At the r2SCAN, from the optical spectrum level, Mn3SnC (Pm-3m) shows a plasma energy of the free electrons of 2.54 eV.
At the r2SCAN, from the optical spectrum level, La7Pb3O2 (Cmmm) shows a plasma energy of the free electrons of 3.18 eV.
At the r2SCAN, from the optical spectrum level, YB12 (Fm-3m) shows a plasma energy of the free electrons of 5.36 eV.
At the r2SCAN, from the optical spectrum level, CaBe2Ge2-type SrPd2Sb2 shows a plasma energy of the free electrons of 4.07 eV.
At the r2SCAN, from the optical spectrum level, TaTe2 (P63/mmc) (wavelength: 633, thickness: 10) shows a plasma energy of the free electrons of 2.82 eV. Measurements on TaTe2 (C2/m) find a plasma energy of 2.83 eV (in the basal plane, 300 K, ab-plane reflectance).
According to r2SCAN+rVV10, from the optical spectrum, Ba2Sn2Bi (Cmmm) has a plasma energy of the free electrons of 3.00 eV.
At the r2SCAN, from the optical spectrum level, Hf4PdCu (Cmmm) shows a plasma energy of the free electrons of 3.58 eV.
At the r2SCAN, from the optical spectrum level, ZrNb3C4 (R-3m) shows a plasma energy of the free electrons of 5.58 eV.
According to r2SCAN, from the optical spectrum, ZrCu5 (F-43m) has a plasma energy of the free electrons of 4.07 eV.
At the r2SCAN, from the optical spectrum level, Hf3B4 (Immm) shows a plasma energy of the free electrons of 4.41 eV.
At the r2SCAN+rVV10, from the optical spectrum level, Cs6SiS4 (P63mc) shows a plasma energy of the free electrons of 1.15 eV.
According to r2SCAN+rVV10, from the optical spectrum, Ta5W (C2/m) has a plasma energy of the free electrons of 7.24 eV.
According to r2SCAN+rVV10, from the optical spectrum, HgPb2Sb2 (R-3m) has a plasma energy of the free electrons of 8.05 eV.
According to r2SCAN, from the optical spectrum, TaO (Pm-3m) (wavelength: 633, thickness: 10) has a plasma energy of the free electrons of 5.37 eV.
According to r2SCAN, from the optical spectrum, Nb4Co2N (Fd-3m) has a plasma energy of the free electrons of 1.54 eV.
According to r2SCAN+rVV10, from the optical spectrum, YFe2Si2 (I4/mmm) has a plasma energy of the free electrons of 3.95 eV.
At the r2SCAN+rVV10, from the optical spectrum level, BaPt2Sb2 (C2/m) shows a plasma energy of the free electrons of 4.11 eV.
At the r2SCAN, from the optical spectrum level, Ba4Rh3C5 (C2/m) shows a plasma energy of the free electrons of 1.96 eV.
According to r2SCAN, from the optical spectrum, PrSbTe (P4/nmm) (wavelength: 633, thickness: 10) has a plasma energy of the free electrons of 4.17 eV.
At the r2SCAN+rVV10, from the optical spectrum level, Tm3InN (Pm-3m) shows a plasma energy of the free electrons of 3.38 eV.
According to r2SCAN, from the optical spectrum, Hf9W4As (P63/mmc) has a plasma energy of the free electrons of 1.90 eV.
At the r2SCAN, from the optical spectrum level, Zr3AlC (Cmcm) shows a plasma energy of the free electrons of 3.73 eV.
At the r2SCAN, from the optical spectrum level, hexagonal VSi2 shows a plasma energy of the free electrons of 2.82 eV. Measurements on it find a plasma energy of 2.75 eV (from optical constants).
At the r2SCAN, from the optical spectrum level, antiperovskite Mn3PtN (Pm-3m) shows a plasma energy of the free electrons of 2.39 eV.